With r2SCAN+rVV10, we obtain for C13H10BrN5O8 [P1] an atomic volume of 10 Å³/atom. Measurements on it find a volume of 11.13 Å³/atom (173 K, diffraction).